DFT results

Rb2TiV2O8 (rubidium titanium vanadium oxide) (space group P4bm, no. 100); r²SCAN, on the structure from r²SCAN, of the electrons alone, at long wavelengths; n (r²SCAN): 1.786; r²SCAN-calculated refractive index anisotropy Δn: 0.207
Pb4La2O7 (space group P-1), gap: HSE06, wavelength: 589, thickness: 500; r²SCAN with spin-orbit coupling, by independent particles and with the shift to HSE06's gap, where absorption reaches 1 per μm; photon energy at which the absorption coefficient reaches 1 μm⁻¹ with spin-orbit coupling: 3.25 eV
CaInO4B (space group Pnma, no. 62); r²SCAN; ΔHf: -2.64 eV per atom
Ba8Ca3Nb5O24 (barium calcium niobium oxide) (space group I4/mmm, no. 139); r²SCAN, for the best-conducting or the mean polarisation (remark: above a zero of ε1 at 0.41 eV that is too damped to count); Epl of the lowest plasmon mode (best-conducting or average polarization): 12.98 eV
Mg2Ge2AsP3 (space group C2), temperature: 300; r²SCAN; lattice thermal conductivity along the most conductive direction at 300 K (BTE, r2SCAN): 18.58 W/m-K; κL (avg., isotopically pure, 300 K, r2SCAN-BTE): 17.97 W/m-K; four-phonon contribution to the total scattering rate of heat-carrying phonons at 300 K (r2SCAN): 6.3 %; κ-weighted median phonon MFP (r2SCAN, BTE, 300 K): 183.6 nm; κL along a at 300 K (BTE, r2SCAN): 18.15 W/m-K; b-axis lattice thermal conductivity at 300 K from the Boltzmann transport equation with r2SCAN: 15.97 W/m-K
Rb2Mo(O2)4 (rubidium tetraperoxomolybdate(VI)) (space group P2_1/c, no. 14); r²SCANh; V/N: 16.1 A^3/atom
Tb5Ru2O12 (terbium ruthenium oxide) (space group C2/m, no. 12); Meep, on r²SCAN with the gap of HSE06; WGP extinction ratio at λ = 193 nm: 17.6 dB; wire grid polariser transmission at 193 nm: 37 %
Hf-Zr-Co compound HfZr2Co9 (space group R-3m, no. 166); r²SCAN; maximum local moment m_max: 1.64 Bohr magnetons; magnetisation μ0M: 0.80 T; Fermi-level spin polarization magnitude: 47 %; magnetic energy difference ΔE = E_other − EFM (lowest-energy other order): 32 meV per magnetic atom
CsMnH3 (cesium manganese hydride) (space group P6_3/mmc, no. 194); HSE06; calculated minimum direct band gap: 2.68 eV; bandgap calculated with spin–orbit coupling (SOC): 2.64 eV
Ba5SiI4 (space group I4/m); r²SCAN; ΔHf: -1.44 eV per atom
beta-NaFeO2-type lithium gallium disulfide; DD-RSH-CAM with spin-orbit coupling; calculated band gap: 5.10 eV [experiment: band gap 4.15 eV (orthorhombic Pna21, single crystal, optical absorption)]
Th-Pd compound Th2Pd (space group I4/mcm, no. 140), (312) face; r²SCAN; electron work function: 3.27 eV
YHf3N4 (yttrium hafnium nitride) (space group Cmmm, no. 65); r²SCAN; density: 11.59 g cm⁻³; decomposition energy (negative if stable): 41 meV per atom; E_coh: 7.25 eV per atom; density of states at the Fermi level: 0.25 per eV per atom
AlMoB MAB phase (space group Cmcm, no. 63), (010) face; r²SCAN; surface formation energy: 1.96 J/m^2
ordered MgSe0.75S0.25 (space group R3m, no. 160); r²SCAN+rVV10; rigidity modulus: 18 GPa; Young's modulus: 48 GPa
γ-magnesium orthogermanate; r²SCAN+rVV10; ΔHf: -2.62 eV per atom
Ag2HgSiSe2S2 (space group C2); r²SCANh; ΔHf: -0.41 eV per atom
ZnMgTeS (space group R3m, no. 160); Boltzmann equation in r²SCAN+rVV10; fractional contribution of intermode tunnelling to κph at T = 300 K from the phonon Boltzmann equation in r2SCAN: 0.59 %; κL anisotropy (max/min) at 300 K from the r²SCAN phonon BTE: 1.52; lattice thermal conductivity along the least conductive direction at 300 K (BTE, r2SCAN): 11.49 W/m-K; mean relative phonon linewidth at 300 K (BTE, r2SCAN): 0.85 %; r2SCAN BTE lattice thermal conductivity at 300 K, averaged over x, y and z: 15.48 W/m-K; average lattice thermal conductivity at 300 K for a grain size of 20 nm (r2SCAN+rVV10): 3.97 W/m-K
LiSi2P3 (space group Cc, no. 9); HSE06; calculated band gap: 1.46 eV
Ac2MnO5 (actinium manganese oxide) (space group Pnma, no. 62); r²SCAN; bulk modulus B: 125 GPa
ZrAg2TeO6 (space group R-3, no. 148), element: Zr; r²SCAN, harmonic; square root of the one-axis MSD of zirconium atoms at 298 K calculated with the r²SCAN functional: 0.059 Å
NaLaTa2O7 (sodium lanthanum tantalum oxide) (space group I-4m2, no. 119); r²SCAN; V/N: 14.7 A^3/atom
SiS (silicon(II) sulfide) (space group Pnma, no. 62), (100) face; r²SCAN+rVV10; surface formation energy: 0.20 J/m^2
Co-Al compound CoAl4 (space group Cmmm, no. 65); r²SCAN; rigidity modulus: 75 GPa; Young's modulus: 185 GPa